DFT results

Crystal & Symmetry & Case & expt. & Theory & Remark & Result \\
\hline
Pt4Cu2Al9 & P-1 & neutral Cu-on-Pt antisite (next to 8 Al, 1 Cu and 2 Pt), 30-atom cell & - & PBEsol & - & electronic DOS in a window of about ±0.4 eV centered on the Fermi energy 0.217 states/eV per atom \\
triclinic Ag$_{3}$Zn$_{4}$Al$_{4}$ intermetallic & P$\bar{1}$, No. 2 & (100) face, thickness t = 4.7 Å & - & HSEsol & - & electron work function 4.33 eV \\
orthorhombic scandium copper silicide ScCu$_{2}$Si & Cmcm, No. 63 & As-on-Si substitution (AsSi), 1/8 substitution & - & PBEsol & - & electronic DOS in a window of about ±0.4 eV centered on the Fermi energy 0.398 states/eV per atom \\
Cd2Hg3Te5 & Imm2 & (100) surface, 4.6 Å film & - & HSE06 & - & surface energy γ 0.13 J m⁻² \\
gamma-Mg$_{2}$GeO$_{4}$ & - & Pb-on-Ge substitution (PbGe), 1/8 substitution & Mg2GeO4 (spinel, Fd-3m): optical gap = 5.1 eV (film, spectroscopic ellipsometry) & r2SCAN50 & - & calculated largest energy gap near the Fermi level 8.036 eV; calculated energy of the lowest unoccupied state relative to the highest occupied state 8.036 eV \\
Mn3Al10 & P63/mmc & - & - & vdW-DF2 & - & electronic DOS in a window of about ±0.4 eV centered on the Fermi energy 0.533 states/eV per atom; spin polarization near the Fermi level 6.62 %; largest local spin magnetic moment μ$_{spin}$ 0.703 μB \\
tetragonal MgCu$_{2}$SiSe$_{4}$ & I$\bar{4}$2m, No. 121 & - & MgCu2SiSe4 (Pmn21): volume = 21.98 Å³/atom (293 K, diffraction) & r2SCAN & - & atomic volume 21.9 Å³/atom \\
orthorhombic In$_{7}$P$_{3}$As$_{3}$Sb & Imm2, No. 44 & - & - & HSE06 & - & calculated largest energy gap near the Fermi level 0.475 eV; calculated energy of the lowest unoccupied state relative to the highest occupied state 0.475 eV \\
LaPdCuSn2 & P21/m & (010) surface, 11.1 Å film & - & r2SCAN+SOC & - & calculated band gap 0.00 eV \\
orthorhombic La$_{5}$Ga$_{2}$ intermetallic & Ibam, No. 72 & (010) face, thickness t = 15.0 Å & - & HSE06 & - & electronic DOS in a window of about ±0.2 eV centered on the Fermi energy 0.979 states/eV per atom \\
orthorhombic InGa$_{5}$P$_{3}$As$_{3}$ & Pmm2, No. 25 & neutral P vacancy (VP) (next to 3 Ga and 1 In), cell size N$_{atoms}$ = 24 & - & HSE06 & - & calculated largest energy gap near the Fermi level 0.318 eV; calculated energy of the lowest unoccupied state relative to the highest occupied state 0.000 eV \\
monoclinic CuMnSeTe & Cm, No. 8 & neutral Mn vacancy (VMn), 32-atom supercell, referenced to the pure elements & - & HSE06 & doubtful: it includes the strain energy of another functional's geometry & formation energy 2.86 eV \\